crystal & symmetry & method & remark & volume [A^3/atom] & experiment \\
\hline
Y5Cu4Ga & P4/mmm & DFT-PBEsol & - & 20.5 & - \\
AsTa$_{3}$ & I$\bar{4}$, tetragonal & DFT-PBEsol & - & 16.8 & AsTa3 (C2/c): volume = 17.00 Å³/atom (diffraction) \\
barium metastannate & R$\bar{3}$, rhombohedral & DFT-PBEsol & - & 16.0 & BaSnO3 (Pm-3m): volume = 13.87 Å³/atom (diffraction) \\
cadmium monosulfide & Pmmn, orthorhombic & DFT-PBEsol & - & 27.1 & CdS (F-43m): volume = 24.81 Å³/atom (diffraction) \\
Ni$_{4}$Ru$_{2}$Si$_{10}$VW & C2, monoclinic & DFT-r2SCAN & - & 14.0 & - \\
Lu2SiCl2 & C2/m & SevenNet-l3i5+D3(BJ) (machine-learned potential) & - & 23.9 & - \\
BaMg2AsBi & Cm & DFT-r2SCAN & - & 30.5 & - \\
Na2AlScTe4 & P2/m & PET-OMat-S (machine-learned potential) & - & 28.7 & - \\
VCr7 & Cmmm & MACE-MPA-0 (machine-learned potential) & - & 12.0 & - \\
Pt$_{2}$Si$_{2}$Zr & Fmmm, orthorhombic & MACE-MPA-0 (machine-learned potential) & doubtful & 15.9 & - \\
AgCdGaTe$_{3}$ & Cm, monoclinic & MACE-MPA-0+D3(BJ) (machine-learned potential) & - & 31.9 & - \\
As$_{4}$BGa$_{2}$In & R3m, rhombohedral & DFT-r2SCAN & - & 21.9 & - \\
Ge$_{2}$NSc$_{6}$ & Fm$\bar{3}$m, cubic & BEEF-vdW & - & 18.6 & - \\
MgRh3In2 & P-3m1 & DFT-r2SCAN & - & 15.9 & - \\
AgGeSc & P$\bar{6}$2m, hexagonal & DFT-HSE06 & - & 18.5 & - \\
Zr2VCo2Cu & C2/m & AM05 & - & 14.2 & - \\